Computed values

* Ge2SSe in Amm2: r²SCAN+rVV10 calculated smallest valence-to-conduction band gap at the same k-point 0.969 eV [expt.: Ge2SSe (alloy, Pnma): smallest direct gap 1.38 eV (polarised absorption and photoreflectance)]